First-principles data

## CrTi2O7 (P-1)
r2SCAN+rVV10 results
E_form: -2.65 eV/atom

## Ba3RuP3 (#64)
r²SCAN results
remark: the magnetic order is undecided
maximum on-site magnetic moment: 0.41 Bohr magnetons
saturation magnetization: 0.00 T
magnitude of the spin polarisation of the Fermi-level density of states: 0.00 %
magnetic energy difference ΔE = E_other − E_FM (lowest-energy other order): -3 meV per magnetic atom

## ZnNiFeGaO5 (#156)
r2SCAN+U results
rigidity modulus: 56 GPa
tensile modulus: 153 GPa

## ZnMn2SiS5 (#35)
r2SCAN+rVV10 results
theoretical energy band gap: 2.53 eV

## Zr3Co3GeSi2 (P-62m)
r²SCAN results
volume: 15.2 Å³/atom

## rock salt CdSe
r2SCAN+rVV10 results
theoretical energy band gap: 0.00 eV
lab value: CdSe (hexagonal, P63mc): band gap 1.7 eV

## MnFeIn2O6 (#160)
r2SCAN+U results
remark: the magnetic order is undecided
maximum on-site magnetic moment: 3.90 Bohr magnetons
saturation magnetization: 0.03 T
magnetic energy difference ΔE = E_other − E_FM (lowest-energy other order): -92 meV per magnetic atom

## (221) BaSrRe2O6 surface (#225)
r²SCAN results
surface energy γ: 1.47 J/m2

## ZrTaN3 (#161)
r²SCAN results
volume: 12.1 Å³/atom

## ScW2N5 (#63)
r²SCAN results
crystallographic density D_x: 8.02 g/cm³
signed distance to the hull of all other phases (positive above): 60 meV/atom
cohesive energy: 6.33 eV/atom

## Lu4FeSbO10 (#6)
r2SCAN+U results
magnetization M: 0.00 μB/atom

## W3Ru3Cd (#8)
r²SCAN results
E_form: 0.05 eV/atom

## TiMn2C (I4/mmm)
r²SCAN results
magnetization M: 0.00 μB/atom

## MgS2O6F2 (#147)
r2SCAN+rVV10 results
crystallographic density D_x: 2.58 g/cm³
signed distance to the hull of all other phases (positive above): -41 meV/atom
cohesive energy: 4.45 eV/atom

## NbV4CrAu2 (#115)
r²SCAN results
E_form: -0.06 eV/atom

## KTiTe2 (#166)
r²SCAN results
volume: 30.4 Å³/atom

## AgBiTe2 (Fd-3m), no spin
r2SCAN+rVV10 results
volume: 29.0 Å³/atom
lab value: AgBiTe2 (P-3m1): volume 29.89 Å³/atom (diffraction)

## Ge2NbO6 (#166)
r²SCAN results
E_form: -1.88 eV/atom

## CdTh5Se4 (#63)
HSE06 results
theoretical energy band gap: 0.00 eV

## Sn (#229)
r²SCAN results
magnetization M: 0.00 μB/atom

## NiPd2Cu (#139), double counting: fixed, bands: r2scan, kelvin: 600
r2SCAN+DMFT at 600 K with a fixed double counting, paramagnetic results
DMFT spectral gap in the paramagnetic state: 0.0 eV
largest long-lived local moment along one axis in paramagnetic DMFT: 0.63 Bohr magnetons
largest DMFT instantaneous local moment m_inst along the spin quantisation axis: 1.04 Bohr magnetons

## BeSeO4 (#82)
derived from diffusion Monte Carlo on cohesion (with LDA's fixed nodes) and from the RPA on formation and cohesion (on r2SCAN's orbitals) results
cohesive energy missed by the RPA: 0.24 eV/atom

## perovskite BaZrS3 (Pnma)
DD-r2SCANH with spin-orbit coupling results
theoretical energy band gap: 1.93 eV
lab value: band gap 1.83 eV (distorted perovskite, powder, diffuse reflectance and transmittance)

## theta-Al2O3
r2SCAN+rVV10 results
volume: 9.3 Å³/atom
lab value: volume 9.37 Å³/atom (diffraction)